First-principles data

DFT-PBE predicts that HfO6Sr2Zr [I4/m, No. 87] has a lattice parameter a of 5.799 Å, a c-axis length of 8.373 Å, a D_calc of 6.380 g cm⁻³ and a mean nearest-neighbor separation of 2.200 Å.

When ZnO (P63mc) is measured, a = 3.249, c = 5.205 Å (wurtzite, synthetic) and the density is 5.61 g/cm³ (bulk). DFT-PBEsol predicts that zinc oxide has a lattice parameter a of 3.238 Å, a c-axis length of 5.225 Å, a D_calc of 5.698 g cm⁻³ and a mean nearest-neighbor separation of 1.973 Å.

DFT-PBEsol gives WMoGe2Si2 [C2/m] (-0.75% biaxial strain in the (010) plane) a lattice parameter a of 8.558 Å, a unit-cell edge length b of 3.269 Å, a c-axis length of 6.461 Å, a D_calc of 9.537 g cm⁻³, a mean nearest-neighbor separation of 2.617 Å and a shortest Mo nearest-neighbour distance of 2.652 Å.

PBE+D3(BJ) predicts that Ga4SSe2Te [R3m, No. 160] has a lattice parameter a of 3.813 Å, a c-axis length of 47.64 Å, a D_calc of 4.954 g cm⁻³, a mean nearest-neighbor separation of 2.468 Å, a shortest Ga nearest-neighbour distance of 2.412 Å and a longest Ga bond length in the first coordination shell of 2.608 Å.

Experiment gives K2TiF6 (P-3m1) a = 5.71, c = 4.65 Å (trigonal) and a density of 2.992 g/cm³ (293 K). DFT-PBEsol predicts that potassium hexafluorotitanate [P-3m1, No. 164] has a lattice parameter a of 5.711 Å, a c-axis length of 4.641 Å, a D_calc of 3.041 g cm⁻³, a mean nearest-neighbor separation of 2.080 Å, a shortest Ti nearest-neighbour distance of 1.873 Å and a longest Ti bond length in the first coordination shell of 1.873 Å.

In the lab, TiGe2 (Fddd) shows a = 8.611, b = 5.031, c = 8.789 Å (powder XRD, on the paper's own axes). In the lab, unstrained TiGe2 (TiSi2 type, Fddd) shows a density of 6.69 g/cm³ (X-ray). DFT-PBEsol gives C54 titanium digermanide (+0.75% strain applied along the [010] axis) a lattice parameter a of 4.989 Å, a unit-cell edge length b of 8.591 Å, a c-axis length of 8.729 Å, a D_calc of 6.857 g cm⁻³, a mean nearest-neighbor separation of 2.610 Å and a shortest Ge nearest-neighbour distance of 2.610 Å.

PBE+D3(BJ) gives S3SeSn2 [P3m1, No. 156] ((11-20) plane strained biaxially by +1.5%) a lattice parameter a of 3.746 Å, a c-axis length of 11.97 Å, a D_calc of 4.758 g cm⁻³, a mean nearest-neighbor separation of 2.610 Å, a shortest Se nearest-neighbour distance of 2.690 Å and a longest Se bond length in the first coordination shell of 2.708 Å.

In the lab, AgAuS (petrovskaite) shows a density of 9.44 g/cm³ (X-ray density). DFT-PBEsol predicts that AgAuS [Cmcm, No. 63] has a lattice parameter a of 4.461 Å, a unit-cell edge length b of 7.170 Å, a c-axis length of 7.461 Å, a D_calc of 9.377 g cm⁻³, a mean nearest-neighbor separation of 2.387 Å and a shortest Ag nearest-neighbour distance of 2.419 Å.

PBE+U predicts that Mn3NiP4O16 [Pm] has a lattice parameter a of 4.847 Å, a unit-cell edge length b of 5.926 Å, a c-axis length of 9.828 Å and a conventional-cell β of 90.10 deg.

DFT-PBEsol predicts that AgBr2K [P-3m1, No. 164] has a lattice parameter a of 4.236 Å, a c-axis length of 7.234 Å, a D_calc of 4.532 g cm⁻³, a mean nearest-neighbor separation of 2.961 Å, a shortest K nearest-neighbour distance of 3.231 Å and a longest K bond length in the first coordination shell of 3.617 Å.

DFT-PBE predicts that cesium silver antimony iodide [P4/mmm, No. 123] (-1.5% strain applied along the [110] axis) has a lattice parameter a of 6.034 Å, a c-axis length of 12.47 Å, a D_calc of 4.599 g cm⁻³, a mean nearest-neighbor separation of 3.220 Å, a shortest Cs nearest-neighbour distance of 4.025 Å and a longest Cs bond length in the first coordination shell of 4.351 Å.

DFT-PBEsol predicts that Mo3Nb2W2 [R3m, No. 160] (under an applied pressure of 10 GPa) has a lattice parameter a of 2.975 Å, a c-axis length of 43.31 Å, a D_calc of 12.62 g cm⁻³, a mean nearest-neighbor separation of 2.657 Å, a shortest Nb nearest-neighbour distance of 2.686 Å and a longest Nb bond length in the first coordination shell of 2.975 Å.

In the lab, ZnGeN2 (Pna21) shows a = 5.454, b = 6.441, c = 5.194 Å (diffraction, on the paper's own axes). DFT-PBEsol gives orthorhombic zinc germanium nitride ((001) plane strained biaxially by +1.5%) a lattice parameter a of 5.541 Å, a unit-cell edge length b of 6.516 Å, a c-axis length of 5.157 Å, a D_calc of 5.922 g cm⁻³, a mean nearest-neighbor separation of 1.921 Å and a shortest Ge nearest-neighbour distance of 1.878 Å.

DFT-PBEsol gives Cd4SSe3 [Cm, No. 8] (+1% strain applied along the [010] axis) a lattice parameter a of 15.65 Å, a unit-cell edge length b of 4.294 Å, a c-axis length of 7.324 Å, a D_calc of 5.484 g cm⁻³, a mean nearest-neighbor separation of 2.578 Å and a shortest Cd nearest-neighbour distance of 2.536 Å.

DFT-PBEsol predicts that Au2In3Sb [R3m, No. 160] ((0001) plane strained biaxially by -1%) has a lattice parameter a of 4.588 Å, a c-axis length of 23.44 Å, a D_calc of 10.03 g cm⁻³, a mean nearest-neighbor separation of 2.831 Å, a shortest Au nearest-neighbour distance of 2.818 Å and a longest Au bond length in the first coordination shell of 2.995 Å.

In the lab, unstrained Bi2Sb (R-3m) shows a density of 8.886 g/cm³ (287.15 K, specific gravity of Bi-Sb alloy). DFT-PBEsol gives Bi2Sb [C2/m, No. 12] (-1% strain applied along the [001] axis) a lattice parameter a of 8.084 Å, a unit-cell edge length b of 4.475 Å, a c-axis length of 10.91 Å, a D_calc of 9.088 g cm⁻³, a mean nearest-neighbor separation of 2.999 Å and a shortest Sb nearest-neighbour distance of 2.917 Å.

DFT-PBEsol predicts that Ba3HfO9Ti2 [P4/mmm, No. 123] has a lattice parameter a of 4.057 Å, a c-axis length of 12.07 Å, a D_calc of 6.938 g cm⁻³, a mean nearest-neighbor separation of 2.163 Å, a shortest O nearest-neighbour distance of 1.951 Å and a longest O bond length in the first coordination shell of 2.112 Å.

DFT-PBEsol gives Na2O4SnZn [C2/m, No. 12] a lattice parameter a of 10.91 Å, a unit-cell edge length b of 3.143 Å, a c-axis length of 5.433 Å, a D_calc of 5.316 g cm⁻³ and a mean nearest-neighbor separation of 2.166 Å.

DFT-PBEsol gives AlAsGa2Sb2 [Imm2, No. 44] a lattice parameter a of 4.226 Å, a unit-cell edge length b of 12.68 Å, a c-axis length of 5.970 Å, a D_calc of 5.034 g cm⁻³ and a mean nearest-neighbor separation of 2.525 Å.

DFT-r2SCAN predicts that Ba3O8SrZr2 [Amm2, No. 38] (+3% strain applied along the [001] axis) has a lattice parameter a of 5.871 Å, a unit-cell edge length b of 5.871 Å, a c-axis length of 13.70 Å, a D_calc of 5.696 g cm⁻³, a mean nearest-neighbor separation of 2.269 Å and a shortest Ba nearest-neighbour distance of 2.642 Å.

PBE+D3(BJ) gives Ti2CS2 [I4/mmm] (-0.5% biaxial strain in the (001) plane) a lattice parameter a of 4.028 Å, a D_calc of 3.459 g cm⁻³, a mean nearest-neighbor separation of 2.219 Å, a shortest C nearest-neighbour distance of 2.014 Å, a longest C bond length in the first coordination shell of 2.014 Å and a strain along the (001) plane normal of 0.570 %.

DFT-PBE predicts that In5Al3N4P4 [P3m1] (+3% biaxial strain in the (0001) plane) has a lattice parameter a of 3.859 Å, a c-axis length of 24.27 Å, a D_calc of 4.430 g cm⁻³, a mean nearest-neighbor separation of 2.236 Å, a shortest In nearest-neighbour distance of 2.182 Å and a longest In bond length in the first coordination shell of 2.481 Å.

PBE+D3(BJ) predicts that SSeW [P-3m1, No. 164] ((0001) plane strained biaxially by +1.5%) has a lattice parameter a of 3.264 Å, a c-axis length of 12.40 Å, a D_calc of 8.555 g cm⁻³, a mean nearest-neighbor separation of 2.462 Å, a shortest W nearest-neighbour distance of 2.423 Å and a longest W bond length in the first coordination shell of 2.540 Å.

DFT-PBEsol gives Ag2AlCo [P3m1, No. 156] a lattice parameter a of 2.802 Å, a c-axis length of 8.572 Å, a D_calc of 8.594 g cm⁻³, a mean nearest-neighbor separation of 2.564 Å, a shortest Al nearest-neighbour distance of 2.405 Å and a longest Al bond length in the first coordination shell of 2.405 Å.

DFT-PBE gives FeNi6Pt [P4/mmm, No. 123] (-1.5% strain applied along the [001] axis) a lattice parameter a of 3.626 Å, a c-axis length of 7.067 Å, a D_calc of 10.78 g cm⁻³, a mean nearest-neighbor separation of 2.499 Å, a shortest Fe nearest-neighbour distance of 2.478 Å and a longest Fe bond length in the first coordination shell of 2.564 Å.

DFT-PBE predicts that AlInO3 [Cm, No. 8] (-0.75% strain applied along the [001] axis) has a lattice parameter a of 12.20 Å, a unit-cell edge length b of 3.131 Å, a c-axis length of 6.421 Å, a D_calc of 5.367 g cm⁻³, a mean nearest-neighbor separation of 1.916 Å and a shortest Al nearest-neighbour distance of 1.815 Å.

PBE+U predicts that TaMn3B4O12 [R32] has a lattice parameter a of 9.553 Å and a c-axis length of 7.970 Å.

In experiments on Sr3Ge2As4 (P21/c), a = 7.625, b = 18.514, c = 7.47 Å (diffraction structure determination, on the paper's own axes). DFT-PBEsol predicts that Sr3Ge2As4 [P21/c] (+1% biaxial strain in the (001) plane) has a lattice parameter a of 7.669 Å, a unit-cell edge length b of 18.60 Å, a c-axis length of 7.402 Å, a D_calc of 4.806 g cm⁻³, a mean nearest-neighbor separation of 2.671 Å and a shortest Sr nearest-neighbour distance of 3.096 Å.

PBE+D3(BJ) gives Cl6HfZr [P312, No. 149] (under an applied pressure of 3 GPa) a lattice parameter a of 5.915 Å, a c-axis length of 5.728 Å, a D_calc of 4.615 g cm⁻³, a mean nearest-neighbor separation of 2.486 Å, a shortest Cl nearest-neighbour distance of 2.482 Å and a longest Cl bond length in the first coordination shell of 2.520 Å.

DFT-PBE gives BNi3Ta3 [Fd-3m, No. 227] a lattice parameter a of 11.44 Å.

DFT-PBEsol gives AlGaInP3 [P3m1, No. 156] ((0001) plane strained biaxially by -2%) a lattice parameter a of 3.873 Å, a c-axis length of 9.833 Å, a D_calc of 3.958 g cm⁻³, a mean nearest-neighbor separation of 2.375 Å, a shortest Al nearest-neighbour distance of 2.348 Å and a longest Al bond length in the first coordination shell of 2.368 Å.

DFT-PBE predicts that HfS6SnZr [P3m1, No. 156] (under an applied pressure of 2 GPa) has a lattice parameter a of 4.445 Å, a c-axis length of 11.18 Å, a D_calc of 5.044 g cm⁻³, a mean nearest-neighbor separation of 2.623 Å, a shortest Sn nearest-neighbour distance of 2.850 Å and a longest Sn bond length in the first coordination shell of 2.857 Å.